Task: estimate the DFT (PBEsol) result for the neutral v_N defect (next to 1 Al, 4 Sc and 1 Y) in YSc6AlN8 (C2/m) (32-atom cell, from the pure elements) (remark: doubtful: it includes the strain energy of another functional's geometry).
Answer: defect formation energy 3.30 eV

Q: What does PBE+D3(BJ) give for a sheet of TaMoS4 (Pmmn) (1 layer)?
A: The mean distance to the nearest neighbour is 2.426 Å, the height between the outermost atoms is 3.131 Å, the lattice constant a is 3.246 Å and the lattice constant b is 5.627 Å.

Task: estimate the PW91 result for W2Mo (I4/mmm).
Answer: density of states within about 0.2 eV of the Fermi level 0.522 states/eV per atom

Task: estimate the DFT (PBEsol) result for the neutral v_K defect in potassium tantalum oxide (P4/mmm) (under -1% of biaxial strain in the (001) plane, 30-atom cell) (remark: doubtful).
Answer: net spin moment of the cell 0.007 μB and largest spin moment on one atom 0.000 μB

Task: estimate the vdW-DF-cx result for a (100) slab of Mg2Cu2SnSb (Pmn21) (4.3 Å film).
Answer: density of states within about 0.2 eV of the Fermi level 0.360 states/eV per atom

Q: What does rev-vdW-DF2 give for a sheet of WTeS (C2/m) (2 layers)?
A: The electron affinity is 3.92 eV.

Task: estimate the LAK result for the Cl_S defect (site 2 of 3) in Zr2Sn2S5Se3 (Cm) (1 in 10) (remark: doubtful: it includes the strain energy of another functional's geometry).
Answer: substitution energy -0.91 eV

Q: What does HSE06+D3(BJ) give for the (100) surface of In3AsSb2 (I-4m2) (6.8 Å film)?
A: The ionization potential is 4.99 eV.

Q: What does PBEsol+U give for Ca2CrWO8 (I-4m2)?
A: The mean electron mass is 2.08 electron masses.

Q: What does DFT (PBE) give for the neutral N_i defect in MnP-type platinum silicide (32-atom cell)?
A: The largest shift of a host atom is 0.643 Å.

Task: estimate the DFT (PBE) result for a (100) slab of Al2Ga3P5 (I-4m2) (7.8 Å film).
Answer: surface energy 0.80 J/m²

Task: estimate the r²SCAN+SOC result for the neutral v_S defect (next to 1 Cd and 3 Hg) in Hg3Zn2CdS3Se3 (P31m) (36-atom cell, from the pure elements) (remark: doubtful: it includes the strain energy of another functional's geometry).
Answer: defect formation energy 1.88 eV

Q: What does r2SCAN meta-GGA give for a (11-20) slab of Cd4HgS5 (R3m) (4.1 Å film)?
A: The calculated smallest direct gap is 2.212 eV.

Task: estimate the PET-OMat-S+D3(BJ) (machine-learned potential) result for the As_Te defect (site 1 of 6) in Bi3SbTe6 (P1) (1 in 18).
Answer: substitution energy 0.71 eV

Q: What does DFT (PBEsol) give for the (11-20) surface of CoPdNi (P3m1) (3.9 Å film)?
A: The net moment is 1.02 μB per atom.

Task: estimate the DFT (PBE) result for a neutral As-on-Sb antisite (site 2 of 2) in In2AsSb (R3m) (32-atom cell, from the pure elements) (remark: doubtful: it includes the strain energy of another functional's geometry).
Answer: defect formation energy -0.41 eV

Task: estimate the DFT (PBEsol) result for the As_Te defect (site 4 of 5) in Mg2Zn3Te5 (R3m) (1 in 20).
Answer: lattice constant a 4.342 Å, lattice constant c 54.38 Å, mean distance from the doped site to its 4 nearest neighbours 2.543 Å and change in volume per atom -1.308 %

Q: What does DFT (PBE) give for the (010) surface of VTiO4 (Cmmm) (6.5 Å film) (remark: doubtful: it includes the strain energy of another functional's geometry)?
A: The surface energy is 0.15 J/m².

Task: estimate the PET-OMat-S (machine-learned potential) result for the Zn_Ga defect in GaSbP6 (R3m) (under +2% of biaxial strain in the (0001) plane (on the ordered crystal's own axes), 1 in 4).
Answer: substitution energy 0.03 eV

Task: estimate the PBEsol+D3 result for a (110) slab of tetragonal tin monophosphide (10.8 Å film).
Answer: work function 4.25 eV

Q: What does DFT (PBE) give for ferroelectric LN (R3c)?
A: The calculated band gap is 3.51 eV.
In experiments on it, the optical gap is 3.85 eV (optical absorption).

Task: estimate the optB86b-vdW result for a (100) slab of rutile titania (P42/mnm) (4.6 Å film).
Answer: electron affinity 4.90 eV
As measured, TiO2 (rutile, P42/mnm) has an electron affinity of 3.9 eV (approximate).

Q: What does DFT (PBE) give for GaAlSb2 (C2)?
A: The volume is 30.1 Å³ per atom.

Q: What does HSE06@PBE give for Ge2SiN4 (Pm)?
A: The calculated band gap is 4.39 eV.

Q: What does DFT (PBEsol) give for the (010) surface of Hf2CuAl3 (Cm) (6.4 Å film)?
A: The mean distance to the nearest neighbour is 2.605 Å, the distance between the film's outermost nuclei is 4.640 Å and the shortest distance between two atoms is 2.381 Å.

Q: What does MACE-MPA-0 (machine-learned potential) give for Y2AlGaO6 (R-3)?
A: The volume is 10.9 Å³ per atom.

Q: What does optB88-vdW give for the Hf_Ca defect in cubic Laves phase CaPt2 (1 in 8)?
A: The density of states within about 0.4 eV of the Fermi level is 0.617 states/eV per atom.

Q: What does DFT (PBE) give for germanium(IV) nitride (I-43d)?
A: The energy of formation is 0.03 eV per atom.
When Ge3N4 (phase not stated) is measured, the formation enthalpy is -15.7 kcal/mol (298 K).

Task: estimate the HSE06 hybrid DFT result for a neutral S-on-Se antisite (site 2 of 3) in ZrSSe (P3m1) (36-atom cell).
Answer: calculated widest gap near the Fermi level 0.901 eV and calculated gap between filled and empty levels 0.901 eV
As measured, ZrSSe (P-3m1) has a band gap of 1.46 eV (single crystal, n-type, approximate).

Q: What does DFT-LDA give for a (11-20) slab of Cd2PCl (R3m) (8.6 Å film)?
A: The electron affinity is 4.67 eV.

Task: estimate the DFT (PBEsol) result for Mg4Zn4Te7Se (Pm).
Answer: hole mass (harmonic mean over directions) 0.307 m_e

Q: What does DFT (PBEsol) give for a (100) slab of Ga2InAsSb2 (I-4m2) (5.5 Å film)?
A: The surface energy is 0.22 J/m².